First-principles data

Ca4ZnO5 (I4) by PBEsol ΔSCF, scaled to measurement => est. first 4f-to-5d transition energy of Ce(III) in absorption 2.58 eV
NaYSe2 (R-3m) by PBEsol ΔSCF, scaled to measurement => est. first 4f-to-5d transition energy of Ce(III) in absorption 2.70 eV